Compound & Symmetry & System & Functional & Remark & Result & expt. \\
\hline
In2Ga3AlN6 & No. 156 & - & HSEsol & - & theoretical widest band gap in the vicinity of the Fermi level 1.546 eV; theoretical HOMO-LUMO energy gap ΔEHL 1.546 eV & - \\
YSc5N6 & C2/m & (100) surface, 6.9 Å film & PBE & - & theoretical band gap 0.22 eV & - \\
In2NAs & P3m1 & (11-20) surface, 5.8 Å film & PBE+D4 & - & CBM depth below vacuum 4.55 eV & - \\
ordered In0.75Ga0.25P & No. 38 & P_Ga (q = 0) defect, supercell of 32 atoms & r2SCAN & - & mean outward NN displacement Δr around the defect 0.032 Å; maximum atomic displacement in the host lattice 0.179 Å & - \\
AlInO3 & No. 161 & - & PBE & - & static dielectric constant ε0 14.2 & - \\
antifluorite diiridium phosphide & - & (111) face, film 19.4 angstroms in thickness & PBE & - & mean density of states in a window of roughly ±0.2 eV centred on EF 0.377 states/eV per atom & - \\
ordered Hg0.5Zn0.5Se & No. 160 & (11-20) face, film 6.2 angstroms in thickness & r2SCAN & - & average nearest-neighbor distance 2.465 Å; slab thickness between the outermost nuclei 4.736 Å; minimum distance between any two atoms 2.400 Å & - \\
Au2Ni3Sn2 & C2/m & - & PBE & - & minimum distance between any two atoms 2.581 Å & - \\
MoSSe & No. 164 & ultrathin sheet, layer number N = 1 & rev-vdW-DF2 & doubtful & CBM depth below vacuum 3.80 eV & - \\
ZrSnSe4 & P-3m1 & In substituting for Sn, 1 in 4 & r2SCAN+D3(BJ) & - & lattice constant a 3.797 Å; doped-site bond distance d_avg, averaged over the 6 nearest neighbours 2.740 Å; per-atom volume change ΔV/V0 -0.104 % & - \\
PbGeCTe & No. 156 & ultrathin sheet, layer number N = 1 & PET-OMat-S (machine-learned potential) & doubtful: it includes the strain energy of another functional's geometry & enthalpy of formation 0.35 eV/atom & - \\
wurtzite zinc monoxide & No. 186 & O_i (q = 0) defect, supercell of 36 atoms & HSE06@PBE & - & theoretical widest band gap in the vicinity of the Fermi level 2.273 eV; theoretical HOMO-LUMO energy gap ΔEHL 2.273 eV & undoped ZnO (P63mc): band gap = 3.37 eV (powder, 10 K, photoluminescence) \\
Y9ScIn2N12 & No. 12 & - & PBE & doubtful & CBM effective mass 0.30 m_e & - \\
cadmium diarsenide (CdAs2) & No. 98 & S_As defect, site fraction 1/16 & r2SCAN & - & lattice constant a 8.002 Å; lattice constant c 4.795 Å; doped-site bond distance d_avg, averaged over the 4 nearest neighbours 2.598 Å; per-atom volume change ΔV/V0 0.598 % & - \\
Bi3SbTe6 & No. 6 & ultrathin sheet, layer number N = 1 & LDA & - & CBM depth below vacuum 4.65 eV & - \\
CdCl2-type NiI2 & R-3m & - & LDA & not the ground state & net spin moment 0.66 μ_B/atom & - \\
SrLa2In & No. 225 & - & PET-MAD-S 1.6 (machine-learned potential) & doubtful: the cell and its end members may not have kept one structure & mixing energy relative to Sr3In and La3In in the Fm-3m structure 49.18 meV/atom & - \\
K2AgTaS4 & No. 70 & (010) face, film 13.5 angstroms in thickness & PBE & - & CBM depth below vacuum 3.04 eV & - \\
Hf2CN & P4/mmm & - & SevenNet-0 (machine-learned potential) & - & bulk modulus B0 256 GPa & - \\
MgYAg & No. 189 & (10-10) face, film 19.6 angstroms in thickness & r2SCAN+SOC & - & work function Φ 3.21 eV & - \\
PbCdTe2 & No. 166 & Bi_Pb defect, site fraction 1/7 & PBE & - & lattice constant a 4.509 Å; lattice constant c 21.71 Å; doped-site bond distance d_avg, averaged over the 6 nearest neighbours 3.201 Å; per-atom volume change ΔV/V0 0.004 % & - \\
Ta3SnS6 & No. 193 & Sn_S (q = 0) defect, supercell of 40 atoms & PBEsol & - & mean density of states in a window of roughly ±0.4 eV centred on EF 0.321 states/eV per atom & - \\
ordered Ge1.5Si1.5N4 & No. 174 & V_Si (q = 0) defect, supercell of 28 atoms & LDA & doubtful: the moment doesn't fit the electron count, so bands are partly filled on this k-mesh & total magnetization of the cell 3.068 μ_B; largest on-site spin moment 0.794 μ_B & - \\
AlB2N2P & No. 44 & (100) face, film 3.8 angstroms in thickness & PBE+D3 & doubtful: it includes the strain energy of another functional's geometry & γ_surf 2.28 J m-2 & - \\